Computed values

According to DFT (r2SCAN), RuGa2 (Fddd) (remark: without LO-TO splitting) has an ω_max(Γ) of 293 1/cm.
At the MACE-MPA-0 (machine-learned potential) level, As3In4N (P3m1, #156) (1.5 GPa) (remark: without LO-TO splitting) shows an ω_max(Γ) of 510 1/cm.
According to PET-OMAD-S (machine-learned potential), CaIrRuSn2 (I-4m2, #119) (remark: without LO-TO splitting) has an ω_max(Γ) of 243 1/cm.
At the DFT (r2SCAN) level, CsNaLiTaS4 (I-4) (at 4 GPa) (remark: without LO-TO splitting) shows an ω_max(Γ) of 451 1/cm.
According to PET-MAD-S 1.6+D3(BJ) (machine-learned potential), BaAl2O4 (barium aluminate) (P6322, #182) (-1.5% uniaxial deformation along [1-100]) (remark: without LO-TO splitting) has an ω_max(Γ) of 966 1/cm.
According to DFT-PBEsol, TiS (titanium monosulfide) (P63/mmc, #194) (remark: without LO-TO splitting) has an ω_max(Γ) of 362 1/cm.
According to MACE-MPA-0 (machine-learned potential), MgMn4Zr (F-43m, #216) (remark: without LO-TO splitting) has an ω_max(Γ) of 266 1/cm.
At the HISS level, La3RuZn2 (P4/mmm, #123) (biaxially strained by -2.4% in the (001) plane) (remark: without LO-TO splitting) shows an ω_max(Γ) of 145 1/cm.
According to vdW-DF3-opt1, alpha-tungsten trioxide (P4/nmm, #129) (remark: without LO-TO splitting) has an ω_max(Γ) of 1037 1/cm.
At the DFT-PBEsol level, monoclinic AlNbO4 (C2/m) (+2% biaxial strain in the (001) plane, other dimensions held) (remark: without LO-TO splitting) shows an ω_max(Γ) of 896 1/cm.
According to DFT-PBEsol, CdMgO3Zn (P-3m1, #164) (remark: without LO-TO splitting) has an ω_max(Γ) of 587 1/cm.
According to DFT-PBEsol, CdMgN2Sr (I4mm, #107) (remark: without LO-TO splitting) has an ω_max(Γ) of 643 1/cm.
According to DFT-PBEsol, 8H-silicon carbide (+1.5% uniaxial deformation along [0001]) (remark: without LO-TO splitting) has an ω_max(Γ) of 917 1/cm. In experiments on unstrained SiC (3-layer polytype, F-43m), the highest zone-centre phonon is 795 cm⁻¹ (Raman).
According to DFT-PBEsol, TlAt (Fm-3m) (remark: without LO-TO splitting) has an ω_max(Γ) of 48 1/cm.
At the DFT (r2SCAN) level, ScTiZr6Cu4 (I4mm) (remark: without LO-TO splitting) shows an ω_max(Γ) of 248 1/cm.
At the DFT (r2SCAN) level, InTa3 (P4/mmm, #123) (remark: without LO-TO splitting) shows an ω_max(Γ) of 184 1/cm.